Computed values

We ran r2SCAN+rVV10 on PbSe (lead monoselenide) (#8) (remark: without LO-TO splitting) and found that its highest phonon wavenumber at q = 0 (without LO–TO splitting) is 156 1/cm.

We ran DFT (r2SCAN) on 2H-carborundum (#186) (remark: without LO-TO splitting) and found that its highest phonon wavenumber at q = 0 (without LO–TO splitting) is 846 1/cm. Experimentally, SiC (3-layer polytype, F-43m) has a highest zone-centre phonon of 795 cm⁻¹ (Raman).

When NaSb3F10 (#173) is calculated with DFT (r2SCAN) (remark: without LO-TO splitting), the highest phonon wavenumber at q = 0 (without LO–TO splitting) is 583 1/cm.

When VSnS3 (#62) is calculated with r2SCAN+rVV10 (remark: without LO-TO splitting), the highest phonon wavenumber at q = 0 (without LO–TO splitting) is 373 1/cm.

When Ag2SrBaS2F2 (#99) is calculated with DFT (r2SCAN) (remark: without LO-TO splitting), the highest phonon wavenumber at q = 0 (without LO–TO splitting) is 305 1/cm.

We ran DFT (r2SCAN) on LaScO3 (lanthanum scandium oxide) (#194) (remark: has imaginary modes; without LO-TO splitting) and found that its highest phonon wavenumber at q = 0 (without LO–TO splitting) is 696 1/cm.

We ran r2SCAN+U on Zn2FeAl3O8 (R-3m) (remark: without LO-TO splitting) and found that its highest phonon wavenumber at q = 0 (without LO–TO splitting) is 745 1/cm.

We ran r2SCAN+rVV10 on Hf2Se3S (Pmn21) (remark: without LO-TO splitting) and found that its highest phonon wavenumber at q = 0 (without LO–TO splitting) is 300 1/cm.

When W2SmTlO8 (#15) is calculated with DFT (r2SCAN) (remark: without LO-TO splitting), the highest phonon wavenumber at q = 0 (without LO–TO splitting) is 928 1/cm.

We ran r2SCAN+rVV10 on CuAl2Cl8 (P21/c) (remark: without LO-TO splitting) and found that its highest phonon wavenumber at q = 0 (without LO–TO splitting) is 578 1/cm.

When orthorhombic samarium monoaluminate is calculated with DFT (r2SCAN) (remark: without LO-TO splitting), the highest phonon wavenumber at q = 0 (without LO–TO splitting) is 760 1/cm.

When NiSnB2O6 (#148) is calculated with r2SCAN+U (remark: without LO-TO splitting), the highest phonon wavenumber at q = 0 (without LO–TO splitting) is 1249 1/cm.

When Ca2AgGaF8 (Cmmm) is calculated with DFT (r2SCAN) (remark: without LO-TO splitting), the highest phonon wavenumber at q = 0 (without LO–TO splitting) is 559 1/cm.

When PbCl2-type barium difluoride is calculated with DFT (r2SCAN) (remark: without LO-TO splitting), the highest phonon wavenumber at q = 0 (without LO–TO splitting) is 337 1/cm. Experiment gives BaF2 (fluorite, Fm-3m) a highest zone-centre phonon of 240.9 cm⁻¹ (single crystal, 300 K, Raman spectroscopy).

When NaNi(SO4)F·2H2O (#11) is calculated with r2SCAN+U (remark: without LO-TO splitting), the highest phonon wavenumber at q = 0 (without LO–TO splitting) is 3596 1/cm.

When FePrGe3 (#107) is calculated with DFT (r2SCAN) (remark: without LO-TO splitting), the highest phonon wavenumber at q = 0 (without LO–TO splitting) is 297 1/cm.